DFT results

With DFT (PBEsol), we obtain for Mg6Zn2N [Fm-3m] a calculated band-gap energy of 0.0 eV. With DFT (PBEsol), we obtain for Ti2SiGe3 [Cm] a calculated band-gap energy of 0.0 eV. Calculations on Mg4NbPN6 [Cm] (using the Mg4AsPN6 cell parameters) with LAK yield a calculated band-gap energy of 3.0 eV. Calculations on YIr [P63/mmc] (on the lattice of LaIr) with r2SCAN meta-GGA yield a calculated band-gap energy of 0.0 eV. With r2SCAN+D3(BJ), we obtain for As2SSe2 [R-3m] (+3% biaxial strain in the (0001) plane, other dimensions held) a calculated band-gap energy of 0.4 eV. Experimentally, unstrained As2SSe2 (amorphous) has an optical gap of 1.62 eV (298 K, glass; edge at 15% transmission, 0.178 cm thick (absorption about 8 cm-1), optical transmission). Calculations on Ga3AlPAs3 [R3m] (pressurized to 2 GPa) with HSE06 hybrid DFT yield a calculated band-gap energy of 2.0 eV. With HSE06 hybrid DFT, we obtain for Ga2Te5 [I4/m] (+2.4% [001] uniaxial strain) a calculated band-gap energy of 1.6 eV. In experiments on Ga2Te5 (I4/m), the smallest direct gap is 1.36 eV (film, optical absorption corrected for scattering). Calculations on CsSrSb [P4/nmm] with DD-RSH-CAM yield a calculated band-gap energy of 2.1 eV. Calculations on HfZrSe2Te2 [P-3m1] ((0001) plane strained biaxially by +0.5%) with vdW-DF3-opt1 yield a calculated band-gap energy of 0.0 eV. With GW (G0W0 from r2SCAN), we obtain for MgCdSSe [P3m1] ((0001) plane strained biaxially by +2%) a calculated band-gap energy of 2.6 eV. With HSE06 hybrid DFT, we obtain for BaB2HfO6 [R-3] (+2% strain along the [11-20] axis, no transverse cell relaxation) a calculated band-gap energy of 6.5 eV. With HSE12s+SOC, we obtain for Zr2AuAs4 [P-4m2] (using the Zr2CuAs4 cell parameters) a calculated band-gap energy of 0.0 eV. Calculations on lonsdaleite-type Sn ((0001) plane strained biaxially by -1%) with DFT-LDA yield a calculated band-gap energy of 0.0 eV. Experiment gives unstrained Sn (α) a band gap of 0.0 eV (300 K, direct). With HSE06+D3(BJ), we obtain for NaCdI3 [C2/m] a calculated band-gap energy of 3.2 eV. Calculations on MgCd7SSe7 [P3m1] ((0001) plane strained biaxially by -0.5%) with HSE06 hybrid DFT yield a calculated band-gap energy of 1.7 eV. Calculations on Co2Sn2Ge [P-3m1] with HSE06 hybrid DFT yield a calculated band-gap energy of 0.0 eV.